Simulation summary

- Tl2WO4 (space group P212121), (112) surface: r2SCAN+rVV10 surface energy per unit area 0.37 J/m2
- half-Heusler yttrium platinum antimonide: r2SCAN cell volume per atom 24.6 Å³ per atom [measured: volume 23.05 Å³/atom (diffraction)]